Simulation summary

Experiment gives unstrained MgSiO3 (R-3) a volume of 8.75 Å³/atom (diffraction).
Task: estimate the rigid-ion Morse (force field) result for akimotoite (magnesium metasilicate) (uniaxial [0001] strain of -1%).
Answer: volume 9.2 Å³ per atom

When CrSiTe3 (R-3) is measured, the band gap is 0.4 eV (layered rhombohedral R-3, single crystal, 300 K, UV-visible absorption).
Task: estimate the TASK result for chromium silicon tritelluride (CrSiTe₃) (space group R3̄, No. 148).
Answer: calculated band gap 0.51 eV

Task: estimate the WC result for CuZnSSe (space group P3m1, No. 156) (biaxially strained by +2% in the (101̄0) plane).
Answer: density of states within about 0.2 eV of the Fermi level 0.492 states/eV per atom and mean Fermi velocity 3.783 10⁵ m/s

Q: What does DFT-PBEsol give for manganese bismuthide (MnBi) (space group P6₃/mmc, No. 194) (biaxially strained by -1.2% in the (0001) plane) (remark: doubtful)?
A: The energy relative to the unstrained cell is 2.518 meV/atom.

Q: What does DFT-PBE give for B2 VRu (space group Pm3̄m, No. 221) (remark: without LO-TO splitting)?
A: The top optical phonon is 67 cm⁻¹.

Task: estimate the WC result for Co₂Cu₂Al (space group I4/mmm, No. 139).
Answer: density of states within about 0.2 eV of the Fermi level 1.019 states/eV per atom, spin polarisation near the Fermi level -62.87 % and largest spin moment on one atom 0.695 μB

Experimentally, AgInS2 (Pna21) has a = 6.997, b = 8.273, c = 6.694 Å (diffraction, on the paper's own axes). Experimentally, AgInS2 (chalcopyrite, I-42d) has a density of 5 g/cm³ (X-ray).
Task: estimate the DFT-PBEsol result for orthorhombic silver indium disulfide.
Answer: density 4.990 g/cm³, mean distance to the nearest neighbour 2.479 Å, lattice constant a 6.998 Å, lattice constant b 8.173 Å, lattice constant c 6.675 Å and mean distance from the Ag site to its 4 nearest neighbours 2.511 Å

Task: estimate the DFT-PBEsol result for ZrSi3O8 (space group R3m) (on the lattice of GeSi3O8).
Answer: calculated band gap 4.67 eV